Calculated properties

Calculations on α-MoB₂ in P6/mmm with OFR2 yield a volume of 8.7 Å³ per atom. Experiment gives it a volume of 8.36 Å³/atom (diffraction).

Calculations on monoclinic C3 Ge1 Si5 Sn3 in Cm with PBEsol yield a volume of 18.1 Å³ per atom.

With PBEsol, we obtain for rhombohedral Pb1 S2 Sn1 in R3̄m a volume of 24.7 Å³ per atom.

Calculations on rhombohedral Ga1 S1 in R3m (+3% biaxial strain in the (0001) plane) with PET-OMat-S+D3(BJ) (machine-learned potential) yield a volume of 22.4 Å³ per atom. Experimentally, unstrained Ga1 S1 (P63/mmc) has a volume of 21.57 Å³/atom (diffraction).

Calculations on tetragonal Al4 Fe1 Ni3 in P4/mmm with rev-vdW-DF2 yield a volume of 11.8 Å³ per atom.

Calculations on trigonal C5 Si4 Ti1 in P3m1 with PET-MAD-S 1.6 (machine-learned potential) yield a volume of 10.9 Å³ per atom.

Calculations on monoclinic Ca1 Ge1 I4 in C2/m with LDA yield a volume of 35.4 Å³ per atom.

With r²SCAN, we obtain for Ba2Zn3 in P-3m1 a volume of 32.7 Å³ per atom.

Calculations on trigonal S5 Se1 Sn3 in P31m (+0.75% biaxial strain in the (0001) plane) with HSE06+D3(BJ) yield a volume of 22.5 Å³ per atom.

Calculations on Al4P2AsSb in Amm2 (+0.75% biaxial strain in the (001) plane) with r²SCAN yield a volume of 23.3 Å³ per atom.

With r²SCAN, we obtain for orthorhombic Ca2 Cd1 Pt2 in Immm a volume of 22.3 Å³ per atom.

With r²SCAN, we obtain for hexagonal Ca1 La1 Si4 in P6/mmm a volume of 20.9 Å³ per atom.